Computed values

With r2SCAN meta-GGA, we obtain for KBe2B2O4(BO3) (Pmn21) a gap slope with pressure of 65.0 meV/GPa, a computed gap slope with log volume of -4.14 eV, a computed least direct gap slope with log volume of -3.74 eV and a hydrostatic bulk modulus of 63.6 GPa.
Calculations on SrLa2SnN4 (No. 63) with r2SCAN meta-GGA yield a gap slope with pressure of 3.3 meV/GPa, a computed gap slope with log volume of -0.33 eV, a computed least direct gap slope with log volume of -3.02 eV and a hydrostatic bulk modulus of 102 GPa.
With r2SCAN+rVV10, we obtain for C14H20N2NaO2P (No. 9) a gap slope with pressure of -61.8 meV/GPa, a computed gap slope with log volume of 0.64 eV, a computed least direct gap slope with log volume of 0.53 eV and a hydrostatic bulk modulus of 10.3 GPa.
When PbCrO4 (P21/c) is measured, the pressure slope of the gap is -46 meV/GPa (by optical absorption, on a natural single crystal) and the bulk modulus is 57 GPa (powder, 295 K, X-ray diffraction in a diamond cell). Calculations on lead chromate (No. 14) with r2SCAN meta-GGA yield a gap slope with pressure of -63.0 meV/GPa, a computed gap slope with log volume of 2.98 eV, a computed least direct gap slope with log volume of 3.10 eV and a hydrostatic bulk modulus of 47.3 GPa.
Calculations on Sr6Sb2AsP (No. 14) with r2SCAN+rVV10 yield a gap slope with pressure of 45.5 meV/GPa, a computed gap slope with log volume of -1.56 eV, a computed least direct gap slope with log volume of -1.56 eV and a hydrostatic bulk modulus of 34.3 GPa.
Calculations on ScTaNi2Sn2 (No. 160) with r2SCAN meta-GGA yield a gap slope with pressure of 1.0 meV/GPa, a computed gap slope with log volume of -0.14 eV, a computed least direct gap slope with log volume of -0.84 eV and a hydrostatic bulk modulus of 132 GPa.
In the lab, Cd0.5Zn0.5S (alloy) shows a pressure slope of the gap of 53 meV/GPa. Calculations on CdZnS2 (No. 122) with r2SCAN meta-GGA yield a gap slope with pressure of 44.2 meV/GPa, a computed gap slope with log volume of -3.05 eV, a computed least direct gap slope with log volume of -3.05 eV and a hydrostatic bulk modulus of 68.9 GPa.
With r2SCAN+U+rVV10, we obtain for Mn2PdO6 (C2/m) a gap slope with pressure of -20.6 meV/GPa, a computed gap slope with log volume of 0.99 eV, a computed least direct gap slope with log volume of 1.17 eV, a log moment slope with log volume of 0.12 and a hydrostatic bulk modulus of 47.9 GPa.